With PET-MAD-S 1.6 (machine-learned potential), we obtain for Sc6InN7 in R-3m (+1.5% biaxial strain in the (0001) plane) a cell volume per atom of 11.7 Å³ per atom. With r2SCAN, we obtain for Sr3InCoO6 in R-3c a highest spin moment of any atom of 0.000 Bohr magnetons. With r2SCAN+D3(BJ), we obtain for Nb2Mo2Se5Te3 in Pm a ΔH_f of -0.68 eV/atom. With LDA, we obtain for NbRu in P-6m2 a density of states N(E) averaged over approximately E_F ± 0.2 eV of 1.084 states/eV per atom and a Fermi-surface average of v_F of 4.304 10⁵ m/s. Calculations on 2H-gallium phosphide (biaxially strained by -0.5% in the (0001) plane) with PET-MAD-S 1.6 (machine-learned potential) yield an energy difference ΔE with respect to the unstrained lattice of 0.615 meV atom⁻¹ and a half-trace of the in-plane stress tensor (compression negative) of -0.980 GPa. Calculations on InAl4Sb5 in R3m with PBEsol yield a cell volume per atom of 30.3 Å³ per atom. With vdW-DF-C09, we obtain for Nb2S3Te in P3m1 a density of states N(E) averaged over approximately E_F ± 0.2 eV of 0.972 states/eV per atom. Calculations on Li2VBiO6 in R3 with r2SCAN+rVV10 yield a m_h* (harmonic average over directions) of 1.492 m_e. With PBE, we obtain for HfSiC2 in P63mc a ΔH_f of -0.06 eV/atom. Calculations on SnGeSiO6 in P2 with SevenNet-l3i5 (machine-learned potential) (remark: without LO-TO splitting) yield a highest-frequency Γ mode without LO–TO splitting of 1060 cm-1. With MACE-MPA-0 (machine-learned potential), we obtain for GeSb2Te4 in R-3m a cell volume per atom of 30.4 Å³ per atom. With PET-MAD-S 1.6 (machine-learned potential), we obtain for Ag3Sn4 in Amm2 (remark: without LO-TO splitting) a highest-frequency Γ mode without LO–TO splitting of 156 cm-1. With rigid-ion Morse (force field), we obtain for Ba2TiSnO6 in Pmm2 (ε_[001] = +0.5%, uniaxial) (remark: doubtful) an energy difference ΔE with respect to the unstrained lattice of 0.177 meV atom⁻¹ and a uniaxial stress (+ tensile, − compressive) of 0.853 GPa. Calculations on CSi2 in C2/m (biaxially strained by -0.8% in the (100) plane) with GFN1-xTB (tight binding) yield a cell volume per atom of 14.3 Å³ per atom. Calculations on a sheet of molybdenum diselenide with SCAN yield a min. optical phonon freq. at Γ (imag. as negative) of 173.9 cm-1. With PBE, we obtain for Ga5AlP6 in P3m1 (+0.5% uniaxial strain along [1-100]) an average lateral strain of -0.108 %. With LDA (VWN), we obtain for HfZrV2S8 in P2/m (NSP calculation) (remark: doubtful: it includes the strain energy of another functional's geometry) an energy difference E − E_FM (reference initialized as FM) of -26.05 meV per V atom. With r2SCAN+D4, we obtain for AgCu3O2 in R-3m a m_h* (harmonic average over directions) of 0.544 m_e. Calculations on α-tantalum with optB86b-vdW yield a density of states N(E) averaged over approximately E_F ± 0.2 eV of 1.336 states/eV per atom and a Fermi-surface average of v_F of 5.993 10⁵ m/s. Calculations on ZrPtP2I2 in Pm with vdW-DF-cx (remark: doubtful: it includes the strain energy of another functional's geometry) yield a ΔH_f of -0.65 eV/atom. With PET-OMat-S (machine-learned potential), we obtain for ScRh3Co3P4 in Pm a Voigt–Reuss–Hill shear modulus of 55.33 GPa and a VRH-averaged elastic modulus E of 151.9 GPa. Calculations on Na3Cl2I in P-3m1 with PBE yield a ΔH_f of -1.65 eV/atom. Calculations on RuIrCo in P3m1 with PBEsol yield a cell volume per atom of 12.8 Å³ per atom. With PBE+D3(BJ), we obtain for PbSnO2 in P4/nmm a cell length a of 3.931 Å, a c-axis length of 9.834 Å, a density of 7.820 g/cc, an avg. NN distance r_NN of 2.293 Å, a minimum distance from Pb to its nearest neighbors of 2.318 Å and a longest Pb–X distance (X = first-shell neighbor) of 2.318 Å. With PBE, we obtain for Ta5Ge3 in I4/mcm a cell volume per atom of 16.8 Å³ per atom. With r2SCAN, we obtain for CaRu2ZrO6 in R32 (at 5 gigapascals) a calculated band gap of 0.00 eV. With PBE, we obtain for CsPbClI2 in Pmmm a cell volume per atom of 45.6 Å³ per atom. Calculations on Bi2MnFeO6 in R3 with SevenNet-l3i5 (machine-learned potential) (remark: without LO-TO splitting) yield a highest-frequency Γ mode without LO–TO splitting of 479 cm-1. Calculations on Ti2NbVSi4 in Pmmm with LDA yield a calculated band gap of 0.00 eV. Calculations on cubic boron nitride ((111) biaxial strain, ε_∥ = +3%, ε_⊥ = 0) with PBE yield an energy difference ΔE with respect to the unstrained lattice of 31.85 meV atom⁻¹ and a half-trace of the in-plane stress tensor (compression negative) of 27.04 GPa. With PET-OMAD-S (machine-learned potential), we obtain for K2Sb4S7 in C2/c a cell volume per atom of 26.4 Å³ per atom. In the lab, it shows a volume of 27.20 Å³/atom (diffraction). Calculations on Sr2RuO4 in Fmmm with r2SCAN yield a cell volume per atom of 13.6 Å³ per atom. In experiments on Sr2RuO4 (I4/mmm), the volume is 13.55 Å³/atom (100 K, diffraction).